Experimentally, Al (Fm-3m) has a density of 2.7 g/cm³ (cast) and a = 4.05 Å (fcc, 298 K, X-ray diffraction). Al [Fm-3m] was studied in GGA-PBEsol, where its mass density equals 2.768 g/cm³, its average nearest-neighbor distance equals 2.839 angstrom, its a-axis lattice constant equals 4.016 angstrom and its mean Al-site bond distance (CN = 12) equals 2.839 angstrom.

ZrNbN₂ [P6̄m2] was studied in GGA-PBEsol, where its phonon-induced electrical resistivity parallel to the basal plane at 300 K equals 31.94 μΩ-cm, its phonon contribution to the c-axis resistivity at 300 K equals 15.50 μΩ-cm, its electron-phonon coupling constant λ equals 0.432 and its electron MFP at 300 K equals 6.134 nm.

MoNb₃N₄ [P6̄m2] was studied in GGA-PBE, where its calculated band gap equals 0.00 eV.

Within GGA-PBEsol, Pd₂BaP₂ [I4/mmm] (remark: without LO-TO splitting) is found to have a highest optical phonon frequency at Γ of 289 cm-1.

Within r2SCAN+SOC, Ti2PtAl [P3m1] is found to have a density of states N(E) averaged over approximately EF ± 0.2 eV of 0.715 states/eV per atom and a mean Fermi speed of 2.599 10⁵ m/s.

Within DFT-LDA, NaNCO [R3m] (+2.4% biaxial strain in the (0001) plane, other dimensions held) is found to have an E_strained − E_unstrained of 2.717 meV per atom and an average in-plane stress (σxx + σyy)/2 (tensile > 0) of 1.319 GPa.

Experiment gives ZnF2 (P42/mnm) a volume of 11.55 Å³/atom (diffraction). rutile-type zinc(II) fluoride was studied in DFT-LDA, where its mean atomic volume equals 11.2 Å³ per atom.

In experiments on unstrained ZnO (wurtzite, P63mc), the band gap is 3.44 eV (low temperature). zinc monoxide (+2% uniaxial strain along [0001]) was studied in GW (G0W0@PBE), where its calculated band gap equals 1.76 eV.